Calculated properties

Li<sub>2</sub>PtH<sub>4</sub> (space group I4/mmm), neutral Li vacancy, 28-atom cell, chemical potentials of the pure elements / PBEsol (remark: doubtful) / formation energy 3.82 eV
Ni / LDA / lattice parameter a 3.423 Å; vs measured: a = 3.524 Å (fcc)
CdMnO<sub>2</sub> (space group R-3m) / LDA (remark: not the ground state) / max. atomic spin moment m<sub>s</sub> 4.662 μB
pyrite FeS<sub>2</sub> / PBE / calculated maximum gap around the Fermi energy 0.475 eV / calculated E<sub>gap</sub> (HOMO-LUMO) 0.475 eV
Mg<sub>3</sub>ZnSe<sub>4</sub> (space group P-43m) / PBE / ε(0) 8.1
Sb<sub>2</sub>S<sub>3</sub> (space group R-3m), 2D slab, layer count 1 / PBE+D3(BJ) / conduction band minimum below the vacuum level 5.06 eV
Ga<sub>3</sub>Al<sub>3</sub>N<sub>5</sub>P (space group P3m1) / LDA / density of electronic states g(E) within roughly 0.4 eV on either side of the Fermi level 0.048 states/eV per atom
Cu<sub>2</sub>MnSnS<sub>4</sub> (space group Fmm2) / PBE / magnetization M 0.61 Bohr magnetons per atom; vs measured: Cu2MnSnS4 (I-42m): saturation moment per atom = 0.5875 μB (in a saturating field, 1.4 K, vibrating-sample magnetometry)
Mg<sub>2</sub>SnSiN<sub>4</sub> (space group I-4), Si-site Ge, 1 of 4 replaced / PBE / lattice parameter a 4.752 Å / lattice constant c 8.956 Å / mean dopant–neighbour distance over the 4 closest atoms 1.885 Å / relative change in mean atomic volume 1.359 %
In<sub>5</sub>GaAs<sub>2</sub>P<sub>4</sub> (space group P1) / r2SCAN / conduction-band effective mass 0.07 m0
Si, (111) surface plane, 18.9-Å-thick slab passivated with hydrogen / PBEsol / conduction band minimum below the vacuum level 3.97 eV
Ba<sub>3</sub>SnO<sub>5</sub> (space group I4/mcm) / PBEsol / volume per atom 17.9 Å^3/atom